Relaxed structures from a DFT study of Mn on Al's site in MgAl2O4 (Fd-3m)

They can include metastable forms and reference structures, such as a clean host or a free molecule. Learned potentials proposed many of the starting structures, and made any amorphous part.

A periodic cell (Al23Mg12MnO48, charge -1, net moment 5 μB), relaxed in DD-RSH-CAM with forces of up to 0.12 eV/Å left:
84
Lattice="-8.0847 -4.0424 4.0424 -4.0424 4.0424 8.0847 -4.0424 8.0847 -4.0424" pbc="T T T"
Al -4.005 6.093 -1.989
Al -6.061 8.08 -2.013
O -5.941 6.176 -1.914
O -9.95 3.955 -0.132
O -4.17 6.209 -0.073
O -5.969 7.966 -0.11
Al -2.017 2.025 -0.002
Al -8.06 4.043 -0.022
Al -6.061 6.064 0
O -3.925 1.902 0.119
O -6.154 4.161 0.109
O -7.953 5.919 0.073
Mg -7.088 1.014 1.011
Mg -11.141 4.996 0.983
Mg -7.084 9.09 1.007
O -3.93 0.112 1.91
O -2.138 1.906 1.909
O -7.951 4.13 1.868
O -6.182 5.952 1.913
O -8.27 7.897 1.933
Al -10.077 0.043 2.048
O -10.168 1.962 1.957
Al -4.04 2.021 2.021
Al -6.062 4.047 2.012
Al -8.118 6.033 1.989
O -5.942 2.137 2.133
O -4.151 3.931 2.132
O -10.04 6.123 2.085
O -8.168 -0.118 2.165
O -12.257 3.955 2.174
Mg -5.052 -1.014 3.047
Mg -5.048 7.079 3.044
Mg -9.066 3.088 3.059
O -8.202 -1.931 3.923
O -4.155 2.141 3.923
O -5.94 3.925 3.926
O -8.27 5.967 3.855
O -10.192 7.897 3.855
O -9.96 -0.118 3.957
Al -8.083 0 4.042
Al -6.063 2.017 4.044
Al -4.037 4.042 4.038
Al -10.136 6.034 4.006
Mn -8.083 8.085 4.042
O -6.205 0.118 4.127
Al -12.147 4.043 4.064
O -7.963 1.93 4.162
O -10.257 4.13 4.174
O -12.052 5.919 4.171
O -5.973 8.272 4.23
O -7.895 10.203 4.229
Mg -11.114 1.014 5.037
Mg -7.079 5.043 5.046
Mg -11.117 9.09 5.04
O -7.998 0.118 5.919
O -3.924 4.16 5.941
O -10.212 5.951 5.943
Al -6.088 -0.043 6.036
O -6.171 1.902 5.954
O -12.016 4.161 5.971
Al -8.081 2.017 6.062
Al -10.112 4.047 6.063
Al -12.125 6.064 6.063
Al -14.138 8.08 6.064
O -9.992 2.137 6.183
O -8.199 3.925 6.185
O -14.038 6.176 6.184
O -5.952 6.183 6.172
O -12.234 7.966 6.156
O -7.895 8.273 6.151
Mg -9.078 -1.014 7.073
Mg -5.044 3.042 7.081
Mg -9.081 7.079 7.077
O -8.201 2.141 7.97
O -9.993 3.931 7.974
O -12.198 6.209 7.955
Al -10.104 2.021 8.084
Al -8.086 4.042 8.088
Al -14.114 6.094 8.12
O -10.215 0.112 8.195
O -12.006 1.902 8.2
O -6.183 4.16 8.201
O -10.215 1.906 9.986
Al -12.127 2.025 10.108

A periodic cell (Al23Mg12MnO48, charge -2, net moment 4 μB), relaxed in DD-RSH-CAM:
84
Lattice="-8.0847 -4.0424 4.0424 -4.0424 4.0424 8.0847 -4.0424 8.0847 -4.0424" pbc="T T T"
Al -4.003 6.099 -1.987
Al -6.064 8.079 -2.01
O -5.944 6.182 -1.905
O -9.942 3.956 -0.135
O -4.169 6.213 -0.074
O -5.975 7.969 -0.106
Al -2.016 2.021 -0.003
Al -8.053 4.043 -0.03
Al -6.062 6.064 0
O -3.925 1.904 0.121
O -6.148 4.158 0.106
O -7.954 5.915 0.073
Mg -7.088 1.016 1.011
Mg -11.146 4.986 0.979
Mg -7.089 9.091 1.019
O -3.933 0.112 1.911
O -2.137 1.905 1.91
O -7.948 4.129 1.859
O -6.178 5.946 1.905
O -8.277 7.886 1.931
Al -10.077 0.046 2.048
O -10.16 1.969 1.964
Al -4.04 2.021 2.021
Al -6.058 4.048 2.01
Al -8.12 6.029 1.987
O -5.943 2.137 2.132
O -4.148 3.93 2.131
O -10.047 6.116 2.078
O -8.171 -0.116 2.17
O -12.26 3.956 2.183
Mg -5.052 -1.016 3.048
Mg -5.059 7.078 3.049
Mg -9.062 3.099 3.063
O -8.279 5.959 3.846
O -10.194 7.886 3.848
O -8.2 -1.932 3.924
O -4.155 2.138 3.921
O -5.94 3.928 3.923
O -9.955 -0.116 3.954
Al -8.083 0 4.042
Al -6.064 2.021 4.045
Al -4.037 4.042 4.039
Al -10.138 6.029 4.005
Mn -8.083 8.085 4.042
O -6.21 0.116 4.13
Al -12.154 4.042 4.072
O -7.965 1.932 4.16
O -10.266 4.129 4.177
O -12.052 5.915 4.171
O -5.972 8.284 4.236
O -7.886 10.211 4.239
Mg -11.114 1.016 5.037
Mg -7.077 5.052 5.047
Mg -11.106 9.091 5.035
O -7.995 0.116 5.915
O -6.178 1.905 5.946
O -3.921 4.157 5.942
O -10.22 5.946 5.946
Al -6.088 -0.046 6.036
O -12.019 4.158 5.977
Al -8.08 2.021 6.06
Al -10.115 4.048 6.066
Al -12.125 6.064 6.063
O -12.231 7.969 6.15
Al -14.135 8.079 6.06
O -9.993 2.137 6.182
O -8.202 3.928 6.185
O -14.03 6.182 6.18
O -5.945 6.18 6.18
O -7.888 8.283 6.153
Mg -9.077 -1.016 7.073
Mg -5.046 3.033 7.079
Mg -9.076 7.078 7.065
O -8.204 2.138 7.97
O -9.994 3.93 7.977
O -12.198 6.213 7.956
Al -10.104 2.021 8.084
Al -8.086 4.042 8.087
Al -14.112 6.099 8.122
O -10.214 0.112 8.192
O -12.004 1.904 8.199
O -6.183 4.157 8.203
O -10.215 1.905 9.987
Al -12.128 2.021 10.109

A periodic cell (Al23Mg12MnO48, charge +4), relaxed in DD-RSH-CAM with forces of up to 0.14 eV/Å left:
84
Lattice="-8.0847 -4.0424 4.0424 -4.0424 4.0424 8.0847 -4.0424 8.0847 -4.0424" pbc="T T T"
Al -4.043 6.093 -2.018
O -5.937 6.206 -1.91
Al -6.071 8.089 -1.933
O -9.994 3.942 -0.121
O -4.154 6.19 -0.121
O -5.934 7.987 -0.092
Al -2.029 2.27 0.023
Al -8.093 4.082 0.013
Al -6.065 6.072 0.006
O -3.86 1.888 0.089
O -6.175 4.157 0.089
O -7.968 5.963 0.129
Mg -7.085 1.021 1.004
Mg -11.117 5.079 0.992
Mg -7.047 9.11 1.021
O -3.916 0.131 1.914
O -10.231 1.921 1.871
O -2.121 1.889 1.855
Al -6.075 4.022 1.93
O -7.972 4.144 1.905
O -6.197 5.917 1.904
Al -10.078 0.058 2.023
Al -4.055 2.006 2.022
Al -8.093 6.037 2.001
O -8.211 -0.105 2.124
O -5.93 2.131 2.129
O -12.246 3.949 2.113
O -4.186 3.939 2.196
O -9.994 6.176 2.16
O -8.194 7.975 2.166
Mg -5.04 -1.029 3.015
Mg -9.103 3.016 3.028
Mg -5.15 6.937 3.123
O -8.251 -1.894 3.936
O -9.998 0.003 3.927
O -6.224 3.91 3.899
Al -8.063 0.025 4.03
Al -6.059 1.918 4.026
O -4.174 2.189 3.955
Al -12.112 4.032 3.96
Al -3.801 4.022 4.029
Al -10.121 6.023 4.038
O -8.202 6.201 3.951
O -9.98 7.961 3.951
Mn -8.095 8.084 4.047
O -6.165 0.076 4.145
O -7.939 1.916 4.145
O -6.202 8.191 4.149
O -7.967 9.96 4.138
O -10.217 4.151 4.165
O -12.025 5.909 4.227
Mg -11.099 9.155 5.049
Mg -11.14 1.06 5.089
Mg -7.144 5.145 5.182
O -7.961 0.108 5.942
O -6.167 1.87 5.923
O -11.99 3.838 5.93
O -3.914 4.149 5.91
O -7.981 8.196 5.929
Al -6.087 -0.026 6.044
O -10.277 5.906 5.968
Al -8.066 2.009 6.061
Al -10.025 4.025 6.06
Al -12.109 6.303 6.055
O -9.98 2.147 6.191
O -8.186 3.931 6.202
O -13.988 6.195 6.171
O -5.956 6.209 6.222
O -12.228 8.077 6.189
Mg -4.961 2.933 6.941
Mg -9.045 -1.041 7.056
Mg -9.116 7.053 7.076
O -12.229 6.184 7.923
O -8.184 2.164 7.974
O -10.005 3.939 7.967
Al -10.081 2.041 8.095
Al -8.159 4.04 8.107
Al -14.113 6.097 8.072
O -10.112 0.115 8.202
O -12.022 1.842 8.201
O -6.204 3.867 8.212
O -10.236 1.921 9.988
Al -10.089 0.055 10.131
Al -12.129 2.029 10.11

A periodic cell (Al23Mg12MnO48, charge +2, net moment 2 μB), relaxed in DD-RSH-CAM:
84
Lattice="-8.0847 -4.0424 4.0424 -4.0424 4.0424 8.0847 -4.0424 8.0847 -4.0424" pbc="T T T"
Al -4.041 6.087 -1.998
Al -6.049 8.088 -2.006
O -5.937 6.184 -1.91
O -9.994 3.929 -0.108
O -4.152 6.173 -0.117
O -5.944 7.97 -0.113
Al -2.018 2.03 0.005
Al -8.079 4.042 -0.004
Al -6.062 6.064 0
O -3.929 1.903 0.106
O -6.179 4.157 0.113
O -7.971 5.954 0.116
Mg -7.072 1.015 1.005
Mg -11.106 5.063 1.018
Mg -7.046 9.108 1.004
O -3.92 0.123 1.903
O -10.23 1.892 1.895
O -2.133 1.911 1.91
O -7.975 4.156 1.911
O -6.186 5.943 1.909
Al -10.091 0.002 2.034
Al -4.04 2.021 2.021
Al -6.074 4.039 2.006
Al -8.082 6.04 1.997
O -8.202 -0.116 2.129
O -5.948 2.132 2.132
O -12.232 3.929 2.131
O -4.161 3.919 2.139
O -9.978 6.193 2.147
O -8.188 7.981 2.159
Mg -5.045 -1.015 3.031
Mg -9.101 3.021 3.023
Mg -5.045 7.062 3.006
O -8.194 -1.899 3.931
O -9.996 -0.116 3.923
O -4.151 2.139 3.936
O -5.948 3.912 3.928
O -8.191 6.201 3.934
O -9.966 7.981 3.936
Al -8.083 0 4.042
Al -6.062 2.013 4.037
Al -12.129 4.042 4.046
Al -4.038 4.042 4.039
Al -10.128 6.04 4.043
Mn -8.083 8.085 4.042
O -10.214 4.156 4.149
O -6.2 8.188 4.148
O -6.17 0.116 4.161
O -7.971 1.899 4.153
O -12.009 5.954 4.154
O -7.975 9.968 4.15
Mg -11.12 1.015 5.053
Mg -7.065 5.049 5.06
Mg -11.12 9.108 5.079
O -12.012 4.157 5.946
O -3.925 4.173 5.949
O -10.215 5.943 5.939
O -7.977 8.188 5.925
O -7.964 0.116 5.955
O -6.171 1.903 5.954
Al -6.075 -0.002 6.05
Al -8.088 2.013 6.062
Al -10.119 4.039 6.05
Al -12.125 6.064 6.063
Al -14.131 8.088 6.076
O -9.993 2.132 6.177
O -8.198 3.912 6.178
O -14.035 6.184 6.187
O -5.952 6.182 6.173
O -12.238 7.97 6.181
Mg -9.094 -1.015 7.079
Mg -5.057 3.036 7.067
Mg -9.119 7.062 7.08
O -8.189 2.139 7.973
O -9.986 3.919 7.964
O -12.241 6.173 7.972
Al -10.104 2.021 8.084
Al -8.085 4.043 8.087
Al -14.122 6.087 8.083
O -10.222 0.123 8.205
O -12.019 1.904 8.196
O -6.175 4.173 8.199
O -10.214 1.911 9.992
Al -12.12 2.03 10.107

A periodic cell (Al23Mg12MnO48, charge +4), relaxed in HSE06:
84
Lattice="-8.0847 -4.0424 4.0424 -4.0424 4.0424 8.0847 -4.0424 8.0847 -4.0424" pbc="T T T"
Al -4.034 6.092 -2.022
O -5.931 6.2 -1.918
Al -6.07 8.095 -1.948
O -9.994 3.936 -0.119
O -4.156 6.188 -0.107
O -5.938 7.986 -0.091
Al -2.033 2.233 0.023
Al -8.089 4.077 0.003
Al -6.07 6.071 0.013
O -3.877 1.897 0.09
O -6.171 4.153 0.086
O -7.972 5.969 0.12
Mg -7.087 1.016 1.011
Mg -11.11 5.069 0.995
Mg -7.052 9.106 1.02
O -3.926 0.126 1.918
O -10.225 1.922 1.882
O -2.125 1.901 1.869
Al -6.082 4.02 1.942
O -7.982 4.14 1.906
O -6.192 5.924 1.915
Al -10.081 0.048 2.03
Al -4.057 2.007 2.024
Al -8.094 6.039 2.001
O -8.206 -0.108 2.128
O -5.936 2.123 2.122
O -12.24 3.949 2.114
O -4.182 3.938 2.188
O -9.998 6.174 2.151
O -8.191 7.976 2.156
Mg -5.047 -1.028 3.014
Mg -9.103 3.021 3.024
Mg -5.122 6.974 3.094
O -8.246 -1.916 3.942
O -9.999 -0.007 3.935
O -6.187 3.889 3.893
O -8.198 6.193 3.945
Al -8.067 0.014 4.032
Al -6.044 1.933 4.027
O -4.161 2.173 3.955
Al -12.112 4.04 3.975
Al -3.835 4.017 4.033
Al -10.119 6.028 4.034
O -9.985 7.964 3.951
Mn -8.091 8.084 4.045
O -6.167 0.076 4.145
O -7.941 1.941 4.149
O -6.191 8.191 4.149
O -7.967 9.97 4.138
O -10.207 4.151 4.156
O -12.029 5.922 4.21
Mg -11.143 1.048 5.091
Mg -7.12 5.119 5.145
Mg -11.096 9.144 5.052
O -7.969 0.115 5.941
O -6.16 1.879 5.931
O -11.975 3.901 5.92
O -3.926 4.143 5.917
O -7.979 8.194 5.938
Al -6.084 -0.022 6.046
O -10.263 5.918 5.965
Al -8.058 2.023 6.066
Al -10.036 4.034 6.059
Al -12.109 6.265 6.052
O -9.995 2.142 6.192
O -8.18 3.938 6.197
O -13.994 6.177 6.167
O -5.963 6.193 6.217
O -12.225 8.064 6.182
Mg -4.989 2.962 6.978
Mg -9.054 -1.032 7.056
Mg -9.113 7.055 7.074
O -12.225 6.169 7.93
O -8.168 2.161 7.974
O -10.013 3.94 7.971
Al -10.093 2.042 8.097
Al -8.154 4.051 8.105
Al -14.115 6.088 8.074
O -10.123 0.117 8.199
O -12.037 1.849 8.198
O -6.202 3.919 8.231
O -10.238 1.922 9.988
Al -10.089 0.043 10.126
Al -12.137 2.021 10.114

A periodic cell (Al23Mg12MnO48, net moment 4 μB), relaxed in HSE06:
84
Lattice="-8.0847 -4.0424 4.0424 -4.0424 4.0424 8.0847 -4.0424 8.0847 -4.0424" pbc="T T T"
Al -4.027 6.117 -2.017
O -5.947 6.186 -1.915
O -9.959 3.968 -0.121
O -4.16 6.177 -0.105
O -5.968 7.972 -0.1
Al -2.028 2.028 -0.004
Al -8.066 4.045 -0.018
Al -6.063 6.063 0.001
O -3.937 1.916 0.107
O -6.155 4.154 0.098
O -7.964 5.95 0.104
Mg -7.072 1.017 1.007
Mg -11.135 5.034 0.991
Mg -7.071 9.101 1.018
O -3.933 0.111 1.912
O -10.193 1.925 1.933
O -2.136 1.918 1.91
O -7.961 4.116 1.876
O -6.177 5.943 1.915
Al -10.091 0.025 2.038
Al -2.025 0.009 2.026
Al -4.041 2.02 2.021
Al -6.055 4.035 2.015
Al -8.097 6.01 2.016
O -8.191 -0.103 2.132
O -5.946 2.127 2.133
O -4.148 3.929 2.131
O -10.015 6.158 2.109
O -8.201 7.94 2.11
O -12.249 3.968 2.166
Mg -5.049 -1.017 3.031
Mg -5.058 7.068 3.031
Mg -9.074 3.049 3.052
O -8.203 -1.909 3.923
O -9.994 -0.104 3.937
O -4.146 2.127 3.933
O -5.942 3.918 3.931
O -8.241 5.979 3.884
O -10.016 7.94 3.924
Al -8.082 -0.001 4.042
Al -6.055 2.014 4.047
Al -4.038 4.042 4.041
Al -10.109 6.009 4.028
Mn -8.083 8.084 4.043
O -6.173 0.103 4.149
Al -12.143 4.04 4.06
O -7.962 1.908 4.163
O -10.25 4.117 4.164
O -12.02 5.948 4.163
O -6.149 8.229 4.163
O -7.924 10.188 4.2
Mg -11.118 1.017 5.055
Mg -7.066 5.024 5.059
Mg -11.107 9.102 5.054
O -3.931 4.165 5.944
O -10.212 5.94 5.948
Al -6.076 -0.026 6.048
O -7.975 0.104 5.953
O -6.158 1.892 5.965
O -12.026 4.154 5.969
O -7.966 8.228 5.975
Al -8.078 2.014 6.072
Al -10.11 4.032 6.068
Al -12.126 6.064 6.064
O -9.992 2.125 6.181
O -8.193 3.92 6.184
O -14.04 6.186 6.178
O -5.963 6.191 6.163
O -12.224 7.973 6.157
Mg -9.092 -1.017 7.078
Mg -5.058 3.06 7.069
Mg -9.097 7.068 7.065
O -8.192 2.128 7.979
O -9.994 3.93 7.978
O -12.23 6.18 7.966
Al -10.103 2.021 8.085
Al -8.086 4.044 8.088
Al -14.141 6.118 8.099
O -10.214 0.111 8.193
O -12.017 1.914 8.191
O -6.18 4.167 8.195
O -10.217 1.916 9.989
Al -10.098 0.009 10.101
Al -12.13 2.028 10.098

A periodic cell (Al23Mg12MnO48, net moment 4 μB), relaxed in DD-RSH-CAM with forces of up to 0.18 eV/Å left:
84
Lattice="-8.0847 -4.0424 4.0424 -4.0424 4.0424 8.0847 -4.0424 8.0847 -4.0424" pbc="T T T"
Al -4.03 6.077 -2.006
O -5.944 6.169 -1.917
O -9.98 3.923 -0.111
O -4.157 6.175 -0.109
O -5.964 7.961 -0.119
Al -2.02 2.022 -0.004
Al -8.072 4.048 -0.01
Al -6.063 6.064 -0.002
O -3.929 1.909 0.108
O -6.165 4.166 0.114
O -7.969 5.95 0.105
Mg -7.075 1.01 1.011
Mg -11.123 5.036 0.998
Mg -7.07 9.098 1.008
O -3.931 0.112 1.903
O -10.214 1.929 1.928
O -2.138 1.904 1.905
O -7.965 4.158 1.902
O -6.182 5.959 1.912
Al -10.058 0.011 2.016
Al -2.024 -0.005 2.015
Al -4.042 2.021 2.018
Al -6.06 4.047 2.023
Al -8.097 6.05 2.002
O -5.945 2.139 2.135
O -12.246 3.927 2.134
O -4.153 3.93 2.135
O -9.998 6.158 2.11
O -8.229 7.962 2.107
O -8.165 -0.117 2.164
Mg -5.059 -1.008 3.031
Mg -9.09 3.052 3.04
Mg -5.02 7.066 3.029
O -8.202 -1.917 3.927
O -9.986 -0.113 3.916
O -4.158 2.133 3.928
O -5.947 3.928 3.93
O -8.228 6.155 3.916
O -10.179 7.928 3.879
Al -8.083 0.002 4.042
Al -6.066 2.019 4.044
Al -12.142 4.034 4.047
Al -4.037 4.039 4.044
Al -10.157 6.066 4.023
Mn -8.084 8.085 4.04
O -6.18 0.111 4.162
O -7.97 1.92 4.152
O -10.234 4.163 4.152
O -12.049 5.917 4.155
O -5.989 8.242 4.199
O -7.94 10.015 4.165
Mg -11.11 1.005 5.048
Mg -7.069 5.055 5.053
Mg -11.147 9.104 5.05
O -8.006 0.116 5.92
O -12.006 4.157 5.946
O -10.228 5.954 5.936
O -6.186 1.907 5.952
O -3.922 4.149 5.953
O -7.942 8.207 5.974
Al -6.114 -0.01 6.062
Al -8.092 2.025 6.057
Al -10.108 4.046 6.059
Al -12.128 6.065 6.063
Al -14.144 8.078 6.066
O -9.995 2.139 6.171
O -8.202 3.935 6.169
O -14.029 6.17 6.186
O -5.94 6.18 6.173
O -12.246 7.973 6.175
Mg -9.094 -1.011 7.073
Mg -5.056 3.031 7.07
Mg -9.102 7.07 7.072
O -8.21 2.146 7.963
O -9.995 3.934 7.968
O -12.204 6.208 7.971
Al -10.105 2.022 8.082
Al -8.09 4.046 8.079
Al -14.096 6.062 8.099
O -10.217 0.11 8.2
O -12 1.896 8.202
O -6.18 4.155 8.193
O -10.216 1.901 9.992
Al -12.119 2.017 10.108
